DFT results

Q: What does r2SCAN+rVV10 give for In2CdAg2S5 (P3m1, #156) (remark: doubtful)?
A: The density of states within about 0.4 eV of the Fermi energy is 0.360 states/eV per atom.

Task: estimate the MACE-MPA-0+D3(BJ) (machine-learned potential) result for Sn7MgO8 (I4mm, #107) (remark: without LO-TO splitting).
Answer: highest optical phonon frequency at Γ 571 cm-1

Q: What does PET-MAD-S 1.6 (machine-learned potential) give for SrCa3Hg2Sn2 (P-4m2) (+3% uniaxial strain along [001], other dimensions held)?
A: The elastic strain energy is 7.015 meV/atom and the uniaxial stress (tension positive) is 2.534 GPa.

Experimentally, Fe (bcc, Im-3m) has a bulk modulus of 173 GPa.
Task: estimate the PET-OMat-S (machine-learned potential) result for hcp Fe.
Answer: bulk modulus B_0 206 GPa

In experiments on unstrained SiC (cubic, F-43m), the smallest direct gap is 6.0 eV (300 K).
Task: estimate the PBE0@PBE result for SiC (P3m1, #156) (+1.5% biaxial strain in the (0001) plane).
Answer: computed direct band gap 4.537 eV

Task: estimate the DFT (LDA) result for SnTiCd2O6 (R3, #146).
Answer: computed direct band gap 2.241 eV

In the lab, Sc2Te3 (Fddd) shows a volume of 29.41 Å³/atom (298 K, diffraction).
Q: What does DFT (LDA) give for Sc2Te3 (R-3m, #166)?
A: The volume per atom is 27.3 Å3/atom.

Q: What does MACE-MPA-0 (machine-learned potential) give for GaIn2Sb3 (Cm, #8)?
A: The softest optical mode frequency at q = 0 (negative if unstable) is 34.84 cm-1.

Q: What does PET-OMat-S (machine-learned potential) give for Cu2InGaSe4 (I-4)?
A: The volume per atom is 24.0 Å3/atom.

Task: estimate the DFT-r2SCAN result for TiAl2 (Cmmm) (-1% uniaxial strain along [010]).
Answer: density of states within about 0.2 eV of the Fermi energy 0.397 states/eV per atom, elastic strain energy 0.963 meV/atom and uniaxial stress (tension positive) -1.957 GPa

Experiment gives ZnMgO2 (alloy, P63mc) a band gap of 4.5 eV (film).
Task: estimate the DFT-PBE result for ZnMgO2 (R3m, #160) (+1.6% biaxial strain in the (0001) plane).
Answer: computed direct band gap 1.683 eV

In the lab, WS2 (2H, P63/mmc) at ambient pressure shows a band gap of 1.4 eV (bulk, indirect).
Q: What does HSE06@PBE give for 2H-WS2 (P63/mmc) (at 0.5 GPa)?
A: The computed band-gap energy is 1.43 eV.

Task: estimate the r2SCAN+D3(BJ) result for Al3Ga2As5 (I-4m2, #119) (+1.6% biaxial strain in the (001) plane, other dimensions held).
Answer: average electron effective mass 0.12 m0

Task: estimate the DFT-r2SCAN result for Ti9ZrGe6 (Amm2, #38).
Answer: density of states within about 0.4 eV of the Fermi energy 0.665 states/eV per atom

Measurements on TiO2 (rutile, P42/mnm) find a density of 4.1 g/cm³ (powder).
Task: estimate the DFT-PBEsol result for TiO2 (P3_121, #152).
Answer: ρ_calc 2.245 g/cm³, mean nearest-neighbour distance 1.808 angstrom, cell parameter a 5.712 angstrom, lattice parameter c 6.273 angstrom and smallest separation between any titanium atom and another atom 1.808 angstrom

Measurements on unstrained Cr2MnS4 (Fd-3m) find a saturation moment per atom of 0.1757 μB (single crystal, 1.8 K, SQUID magnetometry).
Q: What does WC give for Cr2MnS4 (C2/m, #12) (+2.4% uniaxial strain along [010])?
A: The net magnetic moment μ is 0.15 μB per atom.

Q: What does DFT-PBEsol give for TaScSr2O6 (P4/mmm, #123) (on the lattice of Sr2ScVO6)?
A: The mean nearest-neighbour distance is 2.086 angstrom and the mean Ta-site bond distance (CN = 6) is 1.952 angstrom.

Task: estimate the DFT-PBE result for a sheet of PbSnAs2 (remark: doubtful).
Answer: electron affinity χ 3.61 eV

Q: What does DFT-PBEsol give for Ti6AlSiC4 (P-6m2) (+1% biaxial strain in the (0001) plane)?
A: The density of states within about 0.4 eV of the Fermi energy is 0.303 states/eV per atom, the elastic strain energy is 2.896 meV/atom and the mean in-plane normal stress in the tension-positive convention is 4.033 GPa.

Task: estimate the PBE+U result for PbCr7O12 (R-3, #148).
Answer: net magnetic moment μ 1.00 μB per atom

Q: What does PET-OMat-S (machine-learned potential) give for Al2CuZr (P4/nmm, #129)?
A: The ΔH_f is -0.31 eV/atom.

Task: estimate the PET-OMat-S (machine-learned potential) result for GePbCSn (P3m1, #156).
Answer: ΔH_f 0.73 eV/atom

Q: What does PBE+D3 give for Te4Se5 (P1, #1) (P1 order with 89% unlike pairs) (remark: doubtful: it includes the strain energy of another functional's geometry)?
A: The ΔH_f is 0.01 eV/atom.

Task: estimate the r2SCAN+D3(BJ)-ATM result for AlBNP (P3m1, #156).
Answer: c33 412.2 GPa, c44 89.27 GPa, isotropic Poisson ratio (VRH) 0.213, isotropic aggregate V_P 10.74 km/s, polycrystalline transverse sound velocity 6.487 km/s and θ_D from the mean sound velocity 949.2 K

Task: estimate the DFT-r2SCAN result for Sn2InAu (P-3m1, #164) (remark: doubtful: it includes the strain energy of another functional's geometry).
Answer: ΔH_f -0.05 eV/atom

Q: What does DFT-PBE give for Ga3Co8Mn4Ge (R-3m, #166)?
A: The cell parameter a is 4.044 angstrom and the lattice parameter c is 39.62 angstrom.

Q: What does DFT-r2SCAN give for ZnGa2PbO6 (P-6m2)?
A: The volume per atom is 11.9 Å3/atom.

Task: estimate the DFT-PBEsol result for SnSi2O6 (C2, #5) (-2.4% biaxial strain in the (100) plane).
Answer: elastic strain energy 3.336 meV/atom and mean in-plane normal stress in the tension-positive convention -1.339 GPa

Q: What does PET-OMat-S (machine-learned potential) give for RbTlH2 (P4/mmm, #123) (remark: without LO-TO splitting)?
A: The highest optical phonon frequency at Γ is 693 cm-1.

In the lab, FeNi (alloy, Fm-3m) shows a saturation moment per atom of 1.64 μB (magnetic induction).
Q: What does DFT-PBEsol give for FeNi (R-3m, #166)?
A: The net magnetic moment μ is 1.54 μB per atom.

Task: estimate the DFT-r2SCAN result for CoPd3Ni2Si3 (I-4m2).
Answer: cell parameter a 3.926 angstrom, lattice parameter c 16.60 angstrom, ρ_calc 7.528 g/cm³, mean nearest-neighbour distance 2.394 angstrom, shortest Si nearest-neighbour distance 2.388 angstrom and distance from silicon to the furthest atom in its first coordination sphere 2.408 angstrom

Q: What does LAK give for TiZrN2 (R-3m, #166) (+1.6% biaxial strain in the (0001) plane)?
A: The computed band-gap energy is 0.00 eV.